DFT results

According to PET-OMat-S+D3(BJ) (machine-learned potential), WMoS2Se2 [P-6m2] has a stiffness matrix element C44 of 17.00 GPa.
According to PET-MAD-S 1.6+D3(BJ) (machine-learned potential), In7GaTeSe7 [P3m1] has a stiffness matrix element C44 of 9.43 GPa.
When ZrN (Fm-3m) is measured, the C44 is 138 GPa (295 K, neutron scattering), the Poisson's ratio is 0.25 and the Debye temperature is 515 K (calorimetric). According to DFT-LDA, cubic ZrN has a stiffness matrix element C44 of 128.2 GPa, an isotropic Poisson ratio (VRH) of 0.252, a polycrystalline P-wave velocity of 8.198 km s⁻¹, a polycrystalline transverse sound velocity of 4.718 km s⁻¹ and a θD from elastic constants of 691.6 K.
According to DFT-LDA, Li2AgIn [Fm-3m] has a stiffness matrix element C44 of 53.59 GPa and an isotropic Poisson ratio (VRH) of 0.283.